Q: What does r2SCAN give for the (110) surface of MgSc5Ir4 in P4/mmm (6.6 Å film)?
A: The mean distance to the nearest neighbour is 2.720 Å, the distance between the film's outermost nuclei is 4.752 Å and the shortest distance between two atoms is 2.621 Å.

Task: estimate the HSE06 result for the Sr_Ba defect (8-fold site) in Ba₃Zn₂Sn₂ in C2/m (1 in 12).
Answer: density of states within about 0.4 eV of the Fermi level 0.465 states/eV per atom

Q: What does SG4 give for the neutral V_W defect (next to 8 W) in TiTa₂W₅ in I4/mmm (32-atom cell)?
A: The density of states within about 0.4 eV of the Fermi level is 0.896 states/eV per atom.

Task: estimate the r2SCAN result for the (110) face of PtPd₄ in I4/m (8.7 Å film).
Answer: work function 4.8 eV

Q: What does PBEsol give for CrAl₄ in I4/m?
A: The transverse speed of sound in a polycrystal is 2.780 km/s and the elastic Debye temperature is 385.7 K.

Q: What does HSEsol give for the (100) face of Ag₈In in I4/mmm (4.3 Å film) (remark: doubtful)?
A: The density of states within about 0.2 eV of the Fermi level is 0.199 states/eV per atom.

Task: estimate the SG4 result for the neutral Ptᵢ defect in Ba₆IrPtAu₂ in R3 (30-atom cell).
Answer: density of states within about 0.4 eV of the Fermi level 0.605 states/eV per atom

Task: estimate the r2SCAN result for the neutral V_O defect in BaSr₂InO in P4/mmm (30-atom cell).
Answer: density of states within about 0.4 eV of the Fermi level 0.705 states/eV per atom

Q: What does HSE06+D3 give for ZrI2Br in Amm2?
A: The volume is 39 Å³/atom.

Q: What does PBEsol give for PtCu₃ in Pm3̄m?
A: The calculated band gap is 0.0 eV.
As measured, it has a band gap of 0 eV (ordered L1_2, metallic, no gap).

Task: estimate the r²SCAN+rVV10 result for VFeGa in I4mm.
Answer: formation energy -0.1 eV/atom

Task: estimate the BLYP result for the Ga_Sn defect in a sheet of SnSe (1 in 18) (remark: doubtful).
Answer: net spin moment of the cell 0.486 μB and largest spin moment on one atom 0.106 μB

Q: What does PBEsol give for a neutral Ge vacancy in AgBGeO4 in I-4 (28-atom cell) (remark: doubtful: the moment doesn't fit the electron count, so bands are partly filled on this k-mesh)?
A: The net spin moment of the cell is 1.77 μB and the largest spin moment on one atom is 0.264 μB.

Q: What does r2SCAN give for the Zn_Ni defect (10-fold site) in VNi₅In in P4/mmm (1 in 20)?
A: The density of states within about 0.4 eV of the Fermi level is 0.731 states/eV per atom.

Q: What does PBEsol give for IrIn₆Se₂S in P1?
A: The formation energy is -0.3 eV/atom.

Task: estimate the LDA result for the (100) surface of Cs3Rb2I5 in C2/m (15.3 Å film) (remark: doubtful: it includes the strain energy of another functional's geometry).
Answer: surface energy 0.3 J/m2

Task: estimate the MACE-MPA-0 (machine-learned potential) result for the (110) surface of TaFeRhZn in F-43m (6.4 Å film).
Answer: surface energy 2.1 J/m2

Task: estimate the r2SCAN result for NiAu₅In₄ in P1̄.
Answer: density of states within about 0.4 eV of the Fermi level 0.384 states/eV per atom

Q: What does r²SCAN+rVV10 give for Te substituting for S (site 1 of 2) in Hf2TaS4Se2 in P-3m1 (25% Te)?
A: The density of states within about 0.4 eV of the Fermi level is 0.329 states/eV per atom.

Task: estimate the r2SCAN result for the (110) face of Mg₂CdN₂ in I4/mmm (4.4 Å film).
Answer: surface energy 0.7 J/m2

Task: estimate the M11 result for the Cl_Se defect in NaAlSe₂ in I4̄2d (1 in 16) (remark: doubtful).
Answer: calculated widest gap near the Fermi level 4.019 eV

Q: What does HSE06+D3(BJ) give for β-GaS in P63/mmc?
A: The calculated widest gap near the Fermi level is 2.418 eV and the calculated gap between filled and empty levels is 2.418 eV.
Measurements on it find a band gap of 2.52 eV (layered hexagonal, photoconductivity spectroscopy).

Q: What does r2SCAN give for a nanosheet of NbWS₂Te₂ (remark: doubtful)?
A: The work function is 5.1 eV.

Q: What does PET-OMat-S (machine-learned potential) give for Sn₂SiGe₄C in Pm?
A: The shear modulus (Hill average) is 33.37 GPa, the Young's modulus (Hill average) is 84.58 GPa, the highest zone-centre vibration of the computed cell is 598.6 cm⁻¹, the energy of mixing from Sn2Ge5C and Sn2Si5C in the Pm structure is -13.45 meV/atom, the Poisson's ratio (Hill average) is 0.267 and the Vickers hardness (empirical estimate) is 5.039 GPa.